Simulation summary

Task: estimate the vdW-DF-cx result for Ir3Ge7-type molybdenum antimonide.
Answer: longitudinal speed of sound 4.75 km/s, transverse speed of sound 2.57 km/s and Debye temperature 304 K
When it is measured, the Debye temperature is 283 K (polycrystal, calorimetric, relaxation calorimetry).

Task: estimate the PBE+U result for orthopyroxene manganese metagermanate.
Answer: spin moment of Mn 4.22 μB
Experimentally, it has an ordered moment of 4.04 μB (orthopyroxene (enstatite type), for Mn, 4.2 K, second Mn sublattice, neutron diffraction).

Q: What does revPBE+D3 give for stibnite antimony trisulfide?
A: The longitudinal speed of sound is 3.81 km/s, the transverse speed of sound is 2.21 km/s and the Debye temperature is 255 K.
Measurements on it find a Debye temperature of 310 K (orthorhombic).

Task: estimate the GGA-PBE result for cerium nitride in Fm-3m.
Answer: net magnetic moment 0.16 μB per atom

Task: estimate the HSE06+D3 result for alpha-ferric oxide in R-3c (remark: in its own antiferromagnetic order).
Answer: net magnetic moment 0.00 μB per atom
As measured, it has a saturation moment per atom of 0.002 μB (α (hematite), in a saturating field, along perpendicular to [111], weak ferromagnetic moment of canted antiferromagnet).

Task: estimate the HSEsol result for La3Ni intermetallic in Pnma.
Answer: formation energy -0.18 eV per atom
Measurements on it find a formation enthalpy of -52.1 kJ/mol.

Task: estimate the GGA-PBEsol result for rock-salt sodium fluoride in Fm-3m.
Answer: isotropic shear modulus 31.7 GPa, isotropic Young's modulus 78.1 GPa, isotropic Poisson's ratio 0.233, elastic constant C11 102 GPa, elastic constant C12 22.1 GPa and elastic constant C13 22.1 GPa
In the lab, NaF (Fm-3m) shows a shear modulus of 31.3 GPa (298 K, Hill average of single-crystal elastic constants, ultrasonic), a Young's modulus of 77 GPa (polycrystal, 298 K), a Poisson's ratio of 0.24 (cubic, 293 K, polycrystal average from single-crystal data), a C11 of 96 GPa (single crystal, 298 K, adiabatic) and a C12 of 24.4 GPa (single crystal, 298 K).

Q: What does GGA-PBEsol give for 1T-zirconium disulfide in P-3m1?
A: The static dielectric constant is 35.4.
As measured, it has a static permittivity of 34.5 (in the basal plane, infrared reflectivity).

Q: What does r²SCAN+rVV10, corrected for spin-orbit coupling give for A15 IrV3?
A: The formation energy is -0.57 eV per atom.

Q: What does AM05 give for wurtzite zinc oxide in P63mc?
A: The isotropic shear modulus is 42.4 GPa, the isotropic Young's modulus is 115 GPa, the isotropic Poisson's ratio is 0.363, the elastic constant C11 is 201 GPa, the elastic constant C12 is 118 GPa and the elastic constant C13 is 103 GPa.
Measurements on it find a shear modulus of 45.5 GPa (single crystal, 298 K), a Young's modulus of 129 GPa (approximate, value used for microwire), a Poisson's ratio of 0.358 (hexagonal, 293 K, polycrystal average from single-crystal data), a C11 of 209.7 GPa (zincite, single crystal, 298 K), a C12 of 121.1 GPa (zincite, single crystal, 298 K) and a C13 of 104 GPa (zincite, single crystal, 298 K).

Q: What does HSE06 give for spinel germanium nitride?
A: The elastic constant C33 is 420 GPa, the elastic constant C44 is 248 GPa and the elastic constant C66 is 248 GPa.

Task: estimate the revTPSS result for CeRu2Si2 in I4/mmm.
Answer: formation energy -0.89 eV per atom

Task: estimate the PBE0 result for HfGeO4 in I41/a.
Answer: theoretical band gap 7.00 eV

Q: What does vdW-DF3-opt2 give for mullite-type Mn2BiO5?
A: The formation energy is -1.78 eV per atom.

Task: estimate the SCAN result for CsYCdSe3 in Cmcm.
Answer: formation energy -1.57 eV per atom

Q: What does r²SCAN-L give for ZrCl4 in P2/c?
A: The lattice constant a is 6.437 Å, the lattice constant b is 7.488 Å, the lattice constant c is 6.256 Å and the cell angle β is 108.65 degrees.
Measurements on it find a = 6.361, b = 7.407, c = 6.256 Å (X-ray diffraction, on the paper's own axes).